Calculated properties

Mg2NiO3 (space group P-3m1) | r²SCAN | average volume per atom 9.2 Å³/atom
BaCu (space group P63/mmc) | HSE06 | theoretical energy band gap 0.00 eV
Na1 O2 Ta1 (space group P63/mmc), temperature: 300, mass of: Ta, mass: 92.9 | Boltzmann equation in the hybrid HSE06, with Ta's mass set to 92.9 | average lattice thermal conductivity at 300 K from the Boltzmann transport equation (HSE06, mass of one element changed) 34.63 W/m·K | largest eigenvalue of the κl tensor at 300 K (Peierls–Boltzmann equation, HSE06, mass of one species rescaled) 47.62 W/m·K | HSE06 Boltzmann-transport lattice thermal conductivity κl along the poorest-conducting direction at 300 K after mass substitution on one element 8.65 W/m·K | κL,max/κL,min at 300 K (HSE06 phonon BTE, mass of one element altered) 5.51 | average isotopically pure lattice thermal conductivity at 300 K (BTE, HSE06, atomic mass of one element changed) 34.65 W/m·K | mean relative phonon linewidth at 300 K (BTE, HSE06, one element's mass changed) 0.89 %
As4 Ga2 Mg1 Sn1 (space group I-42m) | r2SCAN+rVV10 | magnetization M 0.00 Bohr magnetons per atom
Sn3Si4As3P4 (space group P-6) | HSE06 | theoretical energy band gap 0.62 eV
Al6 O16 W3 (space group P-1) | r2SCAN+U | max. atomic moment 0.56 μB | μ_0M_s 0.00 T | energy by which FM order is favored over the best competing order -2 meV per magnetic atom
CaTaN2 (space group R-3m) | r2SCAN, for the best-conducting or the mean polarisation | ħω at interband Im ε = 1 (best-conducting or mean polarization) 0.61 eV | lowest plasmon energy ħω_p (highest-conductivity or averaged polarization) 1.94 eV
Li2AuAlAs2 (space group Pna21), (001) surface | r²SCAN | surface energy γ 0.56 J m-2
CS2 (carbon disulfide) (space group Cmce), (100) slab | r2SCAN+rVV10 | surface energy γ 0.10 J m-2
Cu2PdO4 (space group Imma) | r2SCAN+U | bulk modulus B 162 GPa
In1 Sb1 Se2 Te1 (space group R3m), temperature: 300 | r2SCAN+rVV10 | phonon thermal conductivity κph in the direction where it is highest, from the Boltzmann equation with r2SCAN at 300 K 1.39 W/m·K | direction-averaged phonon thermal conductivity of the isotopically pure crystal at 300 K from the Boltzmann transport equation with r2SCAN 1.09 W/m·K | four-phonon scattering fraction for heat-carrying modes at 300 K from the Boltzmann transport equation with r2SCAN 9.8 % | Λ50 at 300 K (phonon BTE, r2SCAN) 17.7 nm | aa component of the lattice thermal conductivity tensor at 300 K (BTE with r2SCAN force constants) 1.39 W/m·K | lattice contribution to the thermal conductivity along b at 300 K (Boltzmann transport, r2SCAN meta-GGA) 1.39 W/m·K
Pr1 Te2 Tl1 (space group R-3m), carriers: electrons | PBEsol, with the gap widened to HSE06's (remark: 4f levels left out) | electronic part of the relative permittivity after widening the bandgap to that of HSE06 9.3 | static dielectric constant ε0 with a scissor correction to the HSE06 gap 23.6
Mn4 O15 Sr7 (space group I4/mmm) | Boltzmann equation in r2SCAN+U (remark: without scattering by spins) | κl,avg at T = 300 K from r²SCAN+U 8.29 W/m·K
Se2 Sr1 Te8 Y2 (space group P-4m2) | vdW-DF3-opt2 | E_form -0.90 eV/atom
C1 F4 In1 N2 Ta1 (space group I-4m2) | HSE06 | theoretical energy band gap 3.76 eV
Ag4 Cs7 (space group P3) | r²SCAN | average volume per atom 74.7 Å³/atom
fergusonite gadolinium niobate | r²SCAN | bulk modulus B 143 GPa; vs lab value: bulk modulus 164 GPa (powder, high-pressure X-ray diffraction)
NaCaMgSbSe (space group P3m1) | r²SCAN | E_form -1.23 eV/atom
Fe3 Pt2 (space group I4/mmm) | G₀W₀@PBEsol | PBEsol+G0W0 quasiparticle lifetime of electrons 2 eV above the Fermi level 1.9 fs | inelastic mean free path λ for electrons at 2 eV from one-shot GW with a PBEsol starting point 0.9 nm | inelastic mean free path λ for electrons at 5 eV from one-shot GW with a PBEsol starting point 1.3 nm | quasihole lifetime at 2 eV from one-shot GW on top of PBEsol 3.3 fs | hole inelastic mean free path at 2 eV (G0W0 on top of PBEsol) 0.9 nm | PBEsol-based G₀W₀ electron inelastic mean free path ratio (majority over minority spin) at 2 eV 28.6
O4 Rh2 Sr1 (space group Pnma) | HSE06 | theoretical energy band gap 2.48 eV
Br2 Mg4 Te3 (space group I-4m2) | r2SCAN+rVV10 | E_form -1.20 eV/atom
WNiB (space group P-62m) | r2SCAN, with independent particles | k_film(365 nm) 2.89 | film refractive index at 365 nm 3.21
Ga1 Ge1 Ni1 (space group F-43m), spin-orbit: if heavy | r²SCAN | minimum over directions of the phonon-limited resistivity ρ at 300 K (r2SCAN, with SOC correction if any) 9.58 uOhm cm | ρ_max/ρ_min over directions (r2SCAN, SOC-corrected where applicable) 1.00 | phonon contribution to the resistivity at 77 K from Ziman's formula with the r2SCAN functional and any spin-orbit coupling (SOC) correction 1.51 uOhm cm | temperature coefficient of the phonon-limited resistivity at 300 K (r2SCAN, with any spin-orbit correction) 0.362 % per K | τ_Drude (300 K, r2SCAN, SOC-corrected where applicable) 9.3 fs | plasma frequency (r2SCAN, with any SOC correction) 7.40 eV
Ge1 Ru1 Se1 (space group Pmn21), (110) slab | r2SCAN+rVV10 | surface energy γ 1.29 J m-2